Calculated properties

formula & symmetry & case & measured & method & result \\
\hline
CuAl$_{2}$O$_{4}$ & Fd-3m, #227 & +1% strain applied along the [001] axis & - & PBEsol+D3(BJ) & magnetic moment 0.14 μB/atom \\
C10H10FeN4O10 & P-1 & at 1.5 GPa & C10H10FeN4O10 (P-1): a = 4.929, b = 6.426, c = 12.281 Å (single crystal, 298 K, single-crystal X-ray diffraction, on the paper's own axes) & r2SCAN+rVV10 & lattice constant a 4.651 Å; lattice constant b 6.232 Å; lattice constant c 11.96 Å; density 2.150 g/cm³; mean distance to the nearest neighbour 1.174 Å; shortest distance from N to its first shell of neighbours 1.030 Å \\
CaPd$_{4}$O$_{8}$ & R-3m, #166 & under biaxial strain of -1.5% in the (0001) plane & - & BEEF-vdW & energy relative to the unstrained cell 4.145 meV/atom; mean in-plane stress, positive in tension -3.084 GPa \\
MnNi$_{2}$Bi & P4/mmm, #123 & - & - & PET-OMat-S (machine-learned potential) & shear modulus (Hill average) 27.03 GPa; Young's modulus (Hill average) 71.89 GPa; elastic constant C11 104.9 GPa; elastic constant C12 29.91 GPa; elastic constant C13 86.51 GPa; elastic constant C33 140.6 GPa \\
In$_{2}$GaAlO$_{4}$ & I-4, #82 & - & - & B1WC & calculated smallest direct gap 2.698 eV \\
Fe3Ir2Ni5 & P3m1 & - & - & r2SCAN & density of states within about 0.2 eV of the Fermi level 1.140 states/eV per atom; spin polarisation near the Fermi level -50.71 %; largest spin moment on one atom 2.852 μB \\
Lu2WMo & P4mm & - & - & r2SCAN & calculated band gap 0.00 eV \\
MoPd7 & I4/mmm & -1.5% biaxial strain in the (100) plane & - & HSE06 & density of states within about 0.2 eV of the Fermi level 0.638 states/eV per atom; energy relative to the unstrained cell 5.044 meV/atom; mean in-plane stress, positive in tension -3.658 GPa \\